Simulation summary

ZrTe<sub>2</sub> (#164), 2D form, 2 monolayers; LDA; work function 5.17 eV
Si<sub>5</sub>C<sub>3</sub>Ge<sub>2</sub> (#8), substitutional B on the C site (site 2 of 3), dopant: B, 16.7%; PBE+D3(BJ) (remark: doubtful); density of states within about 0.4 eV of the Fermi level 0.108 states/eV per atom
TiTaNbC<sub>3</sub> (#44), (010) face, 8.9-Å-thick slab; rev-vdW-DF2; density of states within about 0.2 eV of the Fermi level 0.278 states/eV per atom
NiFe (R-3m), neutral Ni vacancy, 32-atom cell; GGA-PBE; density of states within about 0.4 eV of the Fermi level 1.014 states/eV per atom; spin polarisation near the Fermi level -51.70 %; net spin moment of the cell 51.08 μB; largest spin moment on one atom 2.623 μB
SiSn (Imm2), (010) surface, 8.4 Å film, hydrogen-capped; BLYP; calculated smallest direct gap 0.318 eV
ordered Sn<sub>0.25</sub>Si<sub>0.75</sub> (#156), (11-20) face, H-terminated 6.0 Å slab; LAK; calculated smallest direct gap 2.840 eV
InAl<sub>2</sub>AsSb<sub>2</sub> (#8), (010) face, 6.6-Å-thick slab; HSE06+D3(BJ); ionization energy 5.33 eV
ordered CuIn<sub>0.5</sub>Al<sub>0.5</sub>O<sub>2</sub> (#164), (11-20) face, 6.1-Å-thick slab; MACE-MPA-0 (machine-learned potential); surface energy 0.64 J/m2
cubic CsCdBr<sub>3</sub>; r²SCAN; volume 34.1 Å³/atom; vs experiment: volume 30.28 Å³/atom (diffraction)
Ta<sub>2</sub>NbC<sub>3</sub> (#71), (001) face, 4.7-Å-thick slab; GGA-PBE; work function 4.17 eV
Au (#229); GGA-PBEsol; volume 17.0 Å³/atom; vs experiment: Au (Fm-3m): volume 16.96 Å³/atom (diffraction)
TiSn2S6 (C2/m), sheet, 1 layer; LDA; electron affinity 6.09 eV
Ti<sub>2</sub>CN (#123), substitutional B on the C site, 1 out of 8; GGA-PBEsol; lattice constant a 3.012 Å; lattice constant c 4.251 Å; mean distance from the doped site to its 6 nearest neighbours 2.157 Å; change in volume per atom 0.651 %
ordered Ga<sub>0.8</sub>Al<sub>0.2</sub>P (#82), (100) face, 17.4-Å-thick slab; GGA-PBEsol (remark: doubtful: it includes the strain energy of another functional's geometry); surface energy 1.26 J/m2
zincblende SnC; GGA-PBEsol; energy of formation 0.74 eV/atom
NiO (#225), neutral vacant O site, in the oxygen-rich limit, using a cell of 32 atoms; vdW-DF2 (remark: doubtful: it includes the strain energy of another functional's geometry); defect formation energy 1.81 eV
Na2CuInP2 (P-4m2), (001) surface, 7.1 Å film; HSE; calculated smallest direct gap 0.815 eV
ordered Cd<sub>0.5</sub>Hg<sub>0.5</sub>S<sub>0.75</sub>Se<sub>0.25</sub> (#25); GGA-PBE; volume 27.4 Å³/atom
wolframite-type MnMoO4 (P2/c), (001) surface, 9.9 Å film; GGA-PBE (remark: not the ground state); ionization energy 5.63 eV
ordered Hf<sub>0.25</sub>Zr<sub>0.5</sub>Ti<sub>0.25</sub>O<sub>2</sub> (#42); LAK; calculated widest gap near the Fermi level 3.983 eV; calculated gap between filled and empty levels 3.983 eV
ordered Hf<sub>0.75</sub>Zr<sub>0.25</sub>Se<sub>2</sub> (#10), 2D form, number of layers: 1; HSE06@PBE; calculated smallest direct gap 1.277 eV
GaAsP2Se6 (R3), sheet, 1 layer; optB88-vdW; ionization energy 5.45 eV
In3AlGaN2As3 (Cm), (010) surface, 3.9 Å film; HSE03; calculated band gap 2.34 eV
CuFeOSe (P3m1), (11-20) surface, 7.0 Å film; PET-OMat-S (machine-learned potential) (remark: not the ground state); surface energy 0.36 J/m2
Tl<sub>3</sub>NSe<sub>3</sub> (#160); PET-MAD-S 1.6 (machine-learned potential); energy of formation 0.05 eV/atom
Ba<sub>2</sub>PbTiO<sub>6</sub> (#225); GGA-PBE; lattice constant a 8.348 Å
LiAg<sub>3</sub>O<sub>2</sub> (#72), neutral vacant O site, 24-atom supercell, elemental reference states; MACE-MPA-0 (machine-learned potential); defect formation energy 2.03 eV
szomolnokite (H<sub>2</sub>FeSO<sub>5</sub>) (#15); GGA-PBEsol (remark: not the ground state); calculated gap between filled and empty levels 0.052 eV
MnFe<sub>2</sub>Al (#71), substitutional Cd on the Al site, +0.75% biaxial strain in the (100) plane (cubic {110}), 1 in 8 substituted; r²SCAN (remark: doubtful: the moment doesn't fit the electron count, so bands are partly filled on this k-mesh); net spin moment of the cell 23.66 μB; largest spin moment on one atom 3.307 μB
TaS2, sheet; HSE (remark: doubtful: this k-mesh is coarse for a metal); work function 6.05 eV
HfSn<sub>3</sub>S<sub>2</sub>Se<sub>6</sub> (#156), substitutional As on the Se site (site 3 of 6), 1 out of 18; vdW-DF-C09 (remark: doubtful: it includes the strain energy of another functional's geometry); substitution energy 2.00 eV
TiO<sub>2</sub>-II, (001) face, 7.3-Å-thick slab; LDA; electron affinity 4.78 eV; vs experiment: TiO2 (rutile, P42/mnm): electron affinity 4 eV (single crystal, vacuum-reduced n-type, derived using Au work function 4.9 eV, Au Schottky barrier height)